[LDA (VWN)] SnS2, sheet, two layers, turned 180°, S over Sn: theoretical smallest direct gap = 1.492 eV
[DFT-PBEsol] Sr2HfTaO6 in P4/mmm, 1 + 1 superlattice: density = 7.832 g/cm³, mean distance to the nearest neighbour = 2.188 Å, lattice constant a = 4.058 Å, lattice constant c = 8.120 Å, mean distance from Ta to its 6 nearest neighbours = 2.020 Å, mean distance from Hf to its 6 nearest neighbours = 2.039 Å
[DFT-PBE] ordered Mg0.5Zn0.5SiO3 in Cm, (1,1) superlattice: mean distance from Mg to its 6 nearest neighbours = 2.262 Å, mean distance from Zn to its 6 nearest neighbours = 2.266 Å
[DFT (LDA)] Pt2CuAl intermetallic in P4/mmm: density of states within about 0.4 eV of the Fermi level = 0.199 states/eV per atom
[DFT-r2SCAN] HfTiTaNbN4 in P2, 2 + 2 superlattice: theoretical band gap = 0.00 eV
[DFT-PBEsol] HfS8SiTi2 in Pmma, (2,2) superlattice: density = 4.037 g/cm³, mean distance to the nearest neighbour = 2.358 Å, lattice constant a = 8.233 Å, lattice constant b = 3.411 Å, lattice constant c = 16.37 Å, mean distance from Hf to its 6 nearest neighbours = 2.477 Å
[DFT-PBEsol] tantalum niobium carbide TaNb5C6 in P-62m: volume = 11.0 Å³/atom
[DFT-r2SCAN] PdPtGeSi in Pm, 2 + 2 superlattice (remark: doubtful: it includes the strain energy of another functional's geometry): energy of formation = -0.52 eV/atom
[DFT-PBEsol] ordered In0.5Ga0.5As0.5P0.5 in Pmm2 (remark: doubtful: the gap is so narrow that the bands may be inverted): mean electron mass = 0.03 m_e
[PET-OMAD-S (machine-learned potential)] ordered Ga0.5Al0.5Sb0.5As0.5 in Pc, (2,2) superlattice: bulk modulus = 56 GPa
[PET-OMAD-S+D3(BJ) (machine-learned potential)] ordered In0.5Ga0.5Se, free-standing 2D crystal, bilayer, parallel stacking, Se over Ga: binding energy of the two layers = 0.479 J/m²
[DFT-PBE] platinum disulfide, free-standing 2D crystal, bilayer, parallel stacking, S over Pt: electron affinity = 4.71 eV
[DFT-PBE] TiCo2Al in P4/mmm: energy of formation = -0.54 eV/atom; vs experiment: TiCo2Al (Fm-3m): formation enthalpy -220 kJ/mol (powder, 298 K, high-temperature direct synthesis calorimetry)
[MACE-MPA-0 (machine-learned potential)] Ni2Pt2GeSi3 in Pm, 1 + 1 superlattice: energy of formation = -0.54 eV/atom
[DFT-PBEsol] WS2, sheet, two layers, parallel, S over S: electron affinity = 3.91 eV
[DFT-r2SCAN] A15 niobium-germanium in Pm-3n: energy of formation = -0.33 eV/atom